cubic CaRhAs (P2₁3, No. 198) | r²SCAN | atomic volume 21.5 Å³/atom
cubic Fe₃Ge (Pm3̄m, No. 221), +3% biaxial strain in (001), no Poisson relaxation | LDA | net magnetization 1.61 μB/atom; vs experimental value: unstrained Fe3Ge (Pm-3m): net moment 1.65 μB/atom (by magnetisation measurements)
hexagonal NiAuPd₃In (P6̄m2, No. 187) | WC (remark: doubtful: the average over energy may be far from the value at the Fermi level itself, and can even change the other way) | N(E) within ~0.2 eV of EF 0.496 states/eV per atom
B19 WIr | PBEsol | a 4.442 Å | cell length b 2.756 Å | unit-cell parameter c 4.807 Å | density ρ 21.22 g/cm³ | mean NN distance 2.712 Å; vs experimental value: a = 4.452, b = 2.76, c = 4.811 Å (diffraction, on the paper's own axes)